φ-AgIn2 (space group I4/mcm, No. 140)
functional: SevenNet-0 (machine-learned potential)
mean atomic volume: 24 Å³ per atom
experiment: volume = 22.17 Å³/atom (diffraction)

NaTl2CrCl6 (space group P-3m1), (11-20) surface, 13.8 Å film
functional: AM05
ionization potential: 5.9 eV

ScHfZr5Ti (space group Amm2)
functional: r2SCAN
ΔHf: 0.0 eV atom⁻¹

TbFe2Si2 (space group I4/mmm), neutral Tb vacancy, 25-atom cell, from the pure elements
functional: MACE-MPA-0 (machine-learned potential)
remark: not the ground state
defect formation enthalpy ΔHf: 4.4 eV

rhombohedral HgSe2Sn (space group R3m, No. 160)
functional: HSE06
calculated energy band gap: 0.6 eV

Mn2Ta3W, slab model of the (101) surface, parent-cubic {310} orientation, with a thickness of about 12 Å
functional: HSE06
magnetic moment: 0.4 μB/atom

hexagonal diamond silicon (space group P63/mmc, No. 194), cadmium substitutional, 1 of 48 replaced
functional: PBEsol
remark: doubtful
energy of substitution: 2.1 eV

rhombohedral AuPd2Sn4 (10-11) surface (space group R-3m, No. 166), slab thickness = 3.7 Å
functional: r²SCAN+SOC
E_vac − EF: 4.4 eV